tetragonal Ti2Ru4AlSi (#123)
functional: DFT (r2SCAN)
net spin moment: 0.00 μB per atom

InGa3N4 (I-42m), Mg on Ga's site
functional: the study of a defect (r2SCAN, against HSE06's band edges, with one trapped carrier's self-interaction removed)
defect formation energy at mid-gap under the most favorable growth conditions: 0.85 eV

tetragonal RbLa2O2 (#139)
functional: r2SCAN+rVV10
ΔEf: -2.39 eV atom⁻¹

monoclinic CaHg2O2 (#12)
functional: DFT (r2SCAN)
ρ_calc: 8.34 g/cm³
cohesive energy: 3.25 eV atom⁻¹

triclinic Li3CuMgBeAl4Se2S8 (#1)
functional: DD-r2SCANH with spin-orbit coupling
calculated Eg: 4.86 eV

brannerite-type ZnV2O6
functional: DFT (r2SCAN)
bulk elastic modulus: 61 GPa
experiment: bulk modulus = 129 GPa (monoclinic ambient phase, 300 K, high-pressure synchrotron powder XRD)

cubic ScCo2Ge (#225)
functional: DFT (r2SCAN)
mean atomic volume: 13.2 Å^3/atom

orthorhombic Ba4SrH4(CN2)3 (#32)
functional: hybrid DFT (HSE06)
calculated smallest valence-to-conduction band separation at the same k-point: 3.50 eV
calculated band gap in the presence of spin-orbit coupling: 3.50 eV

tetragonal Li2BeGeS4 (#82)
functional: DFT (r2SCAN)
ρ_calc: 2.53 g/cm³
energy above the convex hull of competing phases: -13 meV per atom
cohesive energy: 3.92 eV atom⁻¹

monoclinic BaAl2O(BO3)2 (#11)
functional: DFT (r2SCAN)
energy above the convex hull of competing phases: 54 meV per atom

tetragonal ordered In0.5Al0.5Te (#140)
functional: DFT (r2SCAN)
mean atomic volume: 31.3 Å^3/atom

monoclinic (NO2)7Pd(NO)(PF6)8 (#6)
functional: HSE06+D3
calculated band gap in the presence of spin-orbit coupling: 2.63 eV
ρ_calc: 2.67 g/cm³
energy above the convex hull of competing phases: 21 meV per atom